Simulation summary

Q: What does optB86b-vdW give for CeTe3 [Cmcm]?
A: The E_f is -1.0 eV per atom.

Q: What does r2SCANh give for columbite MgNb2O6?
A: The atomic volume is 11 A^3/atom.
When it is measured, the volume is 11.31 Å³/atom (diffraction).

Task: estimate the PBE+U result for lawrencite (FeCl2) [R-3m, rhombohedral] (remark: in its own antiferromagnetic order).
Answer: total magnetic moment per atom 0.0 μB per atom
Experiment gives it a saturation moment per atom of 1.467 μB (single crystal, in a saturating field, 4.2 K, saturation magnetisation above the metamagnetic transition).

Task: estimate the rVV10 result for YPtSb [F-43m].
Answer: E_f -1.2 eV per atom

Q: What does HSE06+D3 give for rock-salt LiF (remark: without LO-TO splitting)?
A: The highest optical phonon frequency at Γ is 337 1/cm.
Experimentally, LiF (Fm-3m) has a highest zone-centre phonon of 305.2 cm⁻¹.

Task: estimate the HSE06 result for AlCl3 [C2/m, monoclinic].
Answer: E_f -1.6 eV per atom
Experiment gives it a formation enthalpy of -705.5 kJ/mol (298 K, Kubaschewski thermochemical tables).

Q: What does r2SCAN+D4 give for orthorhombic CuGeO3 [Pmma]?
A: The atomic volume is 12 A^3/atom.
In experiments on it, the volume is 11.98 Å³/atom (diffraction).

Task: estimate the OFR2 result for TlCuSe2 [I-42d].
Answer: E_f -0.3 eV per atom
Measurements on TlCuSe2 (I-42d) find a formation enthalpy of -97.91 kJ/mol, or -0.2537 eV/atom (298 K, EMF).

Q: What does CAM-B3LYP give for LuCd4O(BO3)3 [Cm] (on the r2SCAN structure)?
A: The theoretical smallest valence-to-conduction band separation at the same k-point is 7.06 eV.

Q: What does mBJ give for KZn4(BO3)3 [P2/c] (on the r2SCAN structure)?
A: The theoretical E_gap is 5.3 eV.

Task: estimate the RPBE result for Mg3Sb2 [P-3m1, trigonal].
Answer: theoretical smallest valence-to-conduction band separation at the same k-point 0.97 eV

Task: estimate the LAK result for UAs2 [P4/nmm, tetragonal].
Answer: E_f -0.9 eV per atom
When UAs2 (P4/nmm) is measured, the formation enthalpy is -252 kJ/mol, or -0.8706 eV/atom (298 K).

Task: estimate the SCAN result for β-pyrochlore KOs2O6.
Answer: unit-cell parameter a 10.054 angstrom
Experimentally, it has a = 10.099 Å (β-pyrochlore).

Task: estimate the PBE+D3 result for CeNiC2 [Amm2, orthorhombic].
Answer: unit-cell parameter a 3.779 angstrom, b-axis length 4.512 angstrom and c 5.958 angstrom
When it is measured, a = 3.875, b = 4.548, c = 6.16 Å (orthorhombic CeNiC2-type, 300 K, Amm2 setting, powder XRD, on the paper's own axes).

Q: What does vdW-DF-cx give for monazite-type SrSeO4?
A: The E_f is -1.8 eV per atom.
Experimentally, SrSeO4 (P21/c) has a formation enthalpy of -1143 kJ/mol (298 K).

Task: estimate the r2SCAN+D3 result for Ba(N3)2 [P21/m, monoclinic].
Answer: theoretical E_gap 4.2 eV

Q: What does vdW-DF2 give for delta-MoN [P63mc, hexagonal]?
A: The unit-cell parameter a is 5.909 angstrom and the c is 5.763 angstrom.
Measurements on it find a = 5.725, c = 5.608 Å (hexagonal, N superlattice).

Task: estimate the PBE result for KAl3(SO4)2(OH)6 [R-3m, rhombohedral].
Answer: atomic volume 10 A^3/atom
Experimentally, it has a volume of 9.32 Å³/atom (diffraction).

Q: What does revPBE give for Cs2AgBiBr6 double perovskite?
A: The elastic constant C33 is 18.8 GPa, the elastic constant C44 is 6.1 GPa and the elastic constant C66 is 6.1 GPa.
When it is measured, the C44 is 10.1 GPa (single crystal, 293 K, Brillouin light scattering).

Task: estimate the MACE-MPA-0 (a learned potential that was trained on PBE), at its own relaxed structure and not DFT's result for Na2SO3 [P-3].
Answer: E_f -1.6 eV per atom
Measurements on Na2SO3 (P-3) find a formation enthalpy of -260.6 kcal/mol, or -1.883 eV/atom (hexagonal).

Q: What does SCAN give for orthorhombic Sb2Se3?
A: The E_f is -0.2 eV per atom.
When Sb2Se3 (Pnma) is measured, the formation enthalpy is -128.7 kJ/mol (298.15 K, weighted average of two determinations, calorimetry).

Task: estimate the r2SCAN+rVV10 result for PdSe [P42/mbc, tetragonal].
Answer: unit-cell parameter a 11.640 angstrom and c 7.018 angstrom
Measurements on it find a = 11.565, c = 6.998 Å.

Task: estimate the PBE+D3 result for elpasolite Cs2AgSbCl6.
Answer: atomic volume 31 A^3/atom
In experiments on it, the volume is 30.32 Å³/atom (213 K, diffraction).

Q: What does PBEsol give for α-GeSe [Pnma]?
A: The unit-cell parameter a is 10.684 angstrom, the b-axis length is 3.845 angstrom and the c is 4.298 angstrom.
Measurements on it find a = 10.833, b = 3.836, c = 4.395 Å (orthorhombic alpha-GeSe, single crystal, 250.7 K, Pnma setting, single-crystal XRD, on the paper's own axes).